When Cu3Ga3Si5P8S4 [I-4] is calculated with a search for surface states (r2SCAN), the calculated portion of the bandgap spanned by surface states is 0.00 eV, the calculated extent of occupied surface states into the band gap is 0.00 eV and the calculated band gap narrowing due to unoccupied surface states is 0.00 eV. We ran r2SCAN+rVV10 on CdSn4Te5 [Immm] and found that its cell volume per atom is 30.8 Å^3/atom. When Ti2TaC3 [P4/nmm] is calculated with r²SCAN, the K0 is 286 GPa. When Sr4AgScTe2O12 [P-1] is calculated with r²SCAN, the cell volume per atom is 13.6 Å^3/atom. When MgZn3S4 [P-43m] is calculated with r²SCAN, the density ρ is 3.57 g cm⁻³, the ΔE vs. competing phases is 18 meV per atom and the energy of cohesion is 3.37 eV atom⁻¹. When La7Ni16 [I-42m] is calculated with GGA-PBEsol, the total magnetic moment per atom is 0.00 μ_B/atom. We ran r²SCAN on PtP2 [Pnnm] and found that its ΔEf is -0.75 eV atom⁻¹. When V2Mo2O11 [R-3m] is calculated with r2SCAN+rVV10, the ΔEf is -2.17 eV atom⁻¹. When Ba4P2S [I-42d] is calculated with r2SCAN+rVV10, the density ρ is 4.71 g cm⁻³, the ΔE vs. competing phases is -34 meV per atom and the energy of cohesion is 4.36 eV atom⁻¹. We ran r²SCAN on La2ScZrN4 [P2/m] and found that its total magnetic moment per atom is 0.00 μ_B/atom. We ran r2SCAN+U on SrFe3(PO4)3 [Imma] and found that its largest atomic magnetic moment is 4.03 μB, its saturation magnetic polarisation Js is 0.00 T and its magnetic energy difference ΔE = E_other − EFM (lowest-energy other order) is -22 meV per magnetic atom. We ran DD-r2SCANH with spin-orbit coupling on K3TlSnO2F4 [Aea2] and found that its calculated band-gap energy is 5.78 eV. When RbHf2P3 [P-3m1] is calculated with r²SCAN, the density ρ is 6.53 g cm⁻³, the energy of cohesion is 5.07 eV atom⁻¹ and the N(EF) is 0.137 per eV per atom. When Ta2N3 [C2/m] (NSP calculation) is calculated with r²SCAN, the cell volume per atom is 11.9 Å^3/atom. When Sc3RuBr4 [I4/m] is calculated with r2SCAN+rVV10 (remark: the magnetic order is undecided), the total magnetic moment per atom is 0.04 μ_B/atom. We ran r2SCAN+rVV10 on CaC2 [R-3m] and found that its cell volume per atom is 13.8 Å^3/atom. Experimentally, CaC2 (P-1) has a volume of 16.32 Å³/atom (diffraction). When M'-type GdTaO4 is calculated with r2SCAN, with HSE06's ε∞, the wavenumber of the highest vibrational mode at the Brillouin zone center with TO–LO splitting is 826 1/cm. When Sc2Ti3N6 [C2/m] is calculated with r²SCAN, the cell volume per atom is 11.0 Å^3/atom. We ran r²SCAN on MgAg6Al2 [P-3m1] and found that its total magnetic moment per atom is 0.00 μ_B/atom. When Ni8In7SnO24 [R3] is calculated with r²SCAN, the cell volume per atom is 10.6 Å^3/atom. When a (011)-oriented surface of ordered Zr0.125Ti0.875O2 [C2/m] (on: cation) is calculated with r²SCAN, the energy change upon H2O adsorption on a metal or metalloid ion is -0.93 eV, the energy change upon NH3 adsorption on a metal or metalloid ion is -1.18 eV and the adsorption energy difference (H2O minus NH3) at a metal or metalloid cation site is 0.25 eV. When NiMnFeSb2(PO4)6 [P1] is calculated with r2SCAN+U, the cell volume per atom is 12.4 Å^3/atom. We ran r²SCAN on Mn2FeRu5 [Amm2] and found that its cell volume per atom is 13.3 Å^3/atom. When K5Bi4SbSe2S8 [R-3m] is calculated with r2SCAN+rVV10, the K0 is 44 GPa. When Y7As3Se6 [P-31m] is calculated with r2SCANh, the cell volume per atom is 27.4 Å^3/atom. When In4Ga3O9(AsO4) [R-3] is calculated with HSE, the calculated smallest valence-to-conduction band separation at the same k-point is 2.63 eV and the calculated Eg^SOC is 2.42 eV. When a (01-12)-oriented surface of AlRhO3 [R-3] is calculated with r²SCAN, the E_vac − E_VBM is 5.31 eV. We ran r²SCAN on Ba3HfO5 [Amm2] and found that its density ρ is 6.89 g cm⁻³, its ΔE vs. competing phases is 12 meV per atom and its energy of cohesion is 6.23 eV atom⁻¹. When Ga7Te10 [R32] is calculated with r2SCAN+rVV10, the total magnetic moment per atom is 0.00 μ_B/atom. When MoPd2 [P6_3/mmc] is calculated with r²SCAN, the density ρ is 11.36 g cm⁻³, the ΔE vs. competing phases is 58 meV per atom, the energy of cohesion is 4.63 eV atom⁻¹ and the N(EF) is 1.02 per eV per atom. We ran r²SCAN on Sb2O5 [C2/c] and found that its K0 is 151 GPa. We ran r²SCAN on KVO3 [Pbcm] and found that its EST(h⁺) is 0.68 eV and its position of the hole polaron level relative to the valence band edge is 1.68 eV.